Computed values

Measurements on GeTe (R3m) find an optical gap of 0.8 eV (crystalline, approximate absorption edge, probably Burstein-shifted above the true gap). With hybrid DFT (HSE06), we obtain for rhombohedral GeTe (remark: doubtful) a calculated band gap of 1.09 eV.
With DFT (r2SCAN), we obtain for a (100)-oriented surface of PbSnSTe (space group Pmmn) (film 8.7 angstroms in thickness) a calculated band gap of 0.67 eV.
As measured, bulk GaN (wurtzite, P63mc) has a band gap of 3.4 eV (optical). With SCAN, we obtain for a (10-10)-oriented surface of wurtzite GaN (film 11.2 angstroms in thickness) a calculated band gap of 1.72 eV.
As measured, bulk Sc2O3 (Ia-3) has a band gap of 5.7 eV. Calculations on a (100)-oriented surface of Sc2O3 (space group C2/m) (film 22.6 angstroms in thickness) with DFT (PBEsol) yield a calculated band gap of 3.76 eV.
Calculations on MoW2O9 (space group P-3m1) with DFT (PBEsol) yield a calculated band gap of 0.29 eV.
Calculations on AgGaBr4 (space group C2/m) with HSE06@PBE yield a calculated band gap of 2.16 eV.
With HSE06@PBE, we obtain for GaAlSb2 (space group P3m1) a calculated band gap of 0.76 eV.
With hybrid DFT (HSE06), we obtain for the (11-20) surface of ZnSnN2 (space group R3m) (6.8 Å film) a calculated band gap of 0.88 eV.
With DFT (PBEsol), we obtain for ScTaO4 (space group I41md) a calculated band gap of 3.26 eV.
In the lab, bulk HfSe2 (P-3m1) shows a band gap of 1.1 eV. Calculations on a 2D form of CdI2-type HfSe2 (5 layers thick) with HSE06@PBE yield a calculated band gap of 1.13 eV.
In experiments on bulk Sn (I41/amd), the band gap is 0 eV (a metal, no gap). With PBE+SOC, we obtain for a (100)-oriented surface of beta-Sn (space group I41/amd) (film 11.6 angstroms in thickness) a calculated band gap of 0.00 eV.
Experimentally, bulk Si3N4 (amorphous) has a band gap of 5.0 eV (approximate value). With HSE06@PBE, we obtain for a (0001)-oriented surface of beta-Si3N4 (film 5.9 angstroms in thickness) a calculated band gap of 3.57 eV.
Calculations on a (010)-oriented surface of BiSb (space group P21/m) (film 6.7 angstroms in thickness) with HSEsol yield a calculated band gap of 0.45 eV.
Calculations on a (100) film of HfO2 (about 8 Å thick, with Se for the outermost O) with HSE06@PBE yield a calculated band gap of 1.69 eV.
With hybrid DFT (HSE06), we obtain for a (11-20)-oriented surface of α-LiAlO2 (film 12.7 angstroms in thickness) a calculated band gap of 5.10 eV.
With DFT-LDA, we obtain for a (010)-oriented surface of SnGe2STe2 (space group Cm) (film 6.3 angstroms in thickness) a calculated band gap of 0.59 eV.
Experiment gives WS2 (2H monolayer, P63/mmc) an optical gap of 2.02 eV (monolayer, film, 80 K, photoluminescence). Calculations on a 2D form of 2H-WS2 (4 layers thick) with PBE0@PBE yield a calculated band gap of 2.30 eV.
With HSE06@PBE, we obtain for Al4CO4 (space group Cmc21) a calculated band gap of 5.09 eV.
In the lab, bulk MgSiN2 (wurtzite-type superstructure, orthorhombic, Pna21) shows a band gap of 5.6 eV (powder, X-ray absorption and emission spectroscopy). With HSE06@PBE, we obtain for a (010)-oriented surface of orthorhombic MgSiN2 (film 16.2 angstroms in thickness) a calculated band gap of 4.37 eV.
Calculations on PtPdGeSi (space group Pmn21) with DFT (PBEsol) yield a calculated band gap of 0.00 eV.
Calculations on a (001)-oriented slab of MnO (about 11 Å thick, with nickel in place of the outermost manganese) with DFT (PBEsol) yield a calculated band gap of 0.00 eV.
When bulk SiC (β (cubic, diamond-type), F-43m) is measured, the band gap is 2.2 eV. Calculations on a (110)-oriented surface of β-SiC (12.3 Å film with H-terminated surfaces) with HSE06@PBE yield a calculated band gap of 2.75 eV.
With hybrid DFT (HSE06), we obtain for ScInO3 (space group R-3) a calculated band gap of 5.11 eV.
With DFT-LDA, we obtain for ScHgGaO4 (space group R3m) a calculated band gap of 0.95 eV.